First-principles data

We ran GFN1-xTB (tight binding) on ordered Si0.5Sn0.5 (P-6m2, hexagonal) (biaxially strained by +0.75% in the (0001) plane) and found that its volume per atom is 27 Å³/atom.
When galena (PbS) (Fm-3m, cubic) is calculated with PBE, the volume per atom is 27 Å³/atom. As measured, it has a volume of 25.91 Å³/atom (150 K, diffraction).
When half-Heusler LiAlSi is calculated with PET-OMAD-S (machine-learned potential), the volume per atom is 17 Å³/atom. Experiment gives it a volume of 17.38 Å³/atom (diffraction).
When the ruthenium molybdenum nitride RuMo3N4 (P-6m2, hexagonal) is calculated with PBEsol, the volume per atom is 10 Å³/atom.
When Zn2STe (P-4m2) (+3% biaxial strain in the (001) plane) is calculated with MACE-MPA-0 (machine-learned potential), the volume per atom is 26 Å³/atom.
When the tantalum arsenide TaAs (I41md, tetragonal) is calculated with MS2, the volume per atom is 17 Å³/atom.
When GaB2N2P (P3m1) is calculated with PBE, the volume per atom is 10 Å³/atom.
When the lithium scandium sulfide LiScS2 (R-3m, rhombohedral) (uniaxial strain ∥ [1-100]: +0.75%) is calculated with PBEsol, the volume per atom is 17 Å³/atom.
When the mercury germanide Hg2Ge (Fm-3m, cubic) is calculated with PBEsol, the volume per atom is 24 Å³/atom.
When TiTaIr2 (P4/mmm) is calculated with LDA, the volume per atom is 15 Å³/atom.
When fluorite-type AuAl2 (biaxially strained by +1.6% in the (110) plane) is calculated with PBEsol, the volume per atom is 18 Å³/atom. Experiment gives unstrained AuAl2 (Fm-3m) a volume of 18.00 Å³/atom (diffraction).
We ran PBEsol on the hafnium titanium nitride Hf2TiN3 (P-3m1, trigonal) and found that its volume per atom is 11 Å³/atom.
We ran MACE-MPA-0 (machine-learned potential) on Zr2VN3 (P-3m1) and found that its volume per atom is 11 Å³/atom.
When cubic BAs (F-43m) (+1.2% biaxial strain in the (110) plane) is calculated with PBEsol, the volume per atom is 14 Å³/atom. Experimentally, unstrained BAs (F-43m) has a volume of 13.63 Å³/atom (diffraction).
When Cs2TeI6 (Fm-3m, cubic) (at 1.5 GPa) is calculated with r²SCAN, the volume per atom is 42 Å³/atom.
We ran r²SCAN on ordered Ga0.5Al0.5P (P3m1, trigonal) and found that its volume per atom is 21 Å³/atom.
We ran MACE-MPA-0 (machine-learned potential) on the titanium molybdenum germanide TiMoGe (R3m, rhombohedral) (remark: doubtful: it relaxed to a cell whose proportions differ from the given one's by over 8%) and found that its volume per atom is 16 Å³/atom.
When C (Fd-3m) (at 6 GPa) is calculated with PBEsol, the volume per atom is 6 Å³/atom. In experiments on C (Fd-3m) at ambient pressure, the volume is 5.67 Å³/atom (293 K, diffraction).
When ilmenite-type MgGeO3 (R-3) (at 8 GPa) is calculated with PBEsol, the volume per atom is 9 Å³/atom. In the lab, MgGeO3 (R-3) at ambient pressure shows a volume of 9.67 Å³/atom (diffraction).
We ran LDA on L12 HfIr3 and found that its volume per atom is 15 Å³/atom. Experimentally, it has a volume of 15.13 Å³/atom (diffraction).
When the yttrium cobalt boride YCo3B2 (P6/mmm, hexagonal) is calculated with LDA, the volume per atom is 10 Å³/atom. When it is measured, the volume is 11.01 Å³/atom (diffraction).
When rutile GeO2 (P42/mnm, tetragonal) (at 8 GPa) is calculated with rigid-ion Morse (force field), the volume per atom is 9 Å³/atom. Experimentally, GeO2 (P42/mnm) at ambient pressure has a volume of 9.23 Å³/atom (diffraction).
We ran PBEsol on AlMo (Cmmm) and found that its volume per atom is 15 Å³/atom.
We ran spline MEAM (force field) on α-Ti (P63/mmc) and found that its volume per atom is 17 Å³/atom. When it is measured, the volume is 17.66 Å³/atom (diffraction).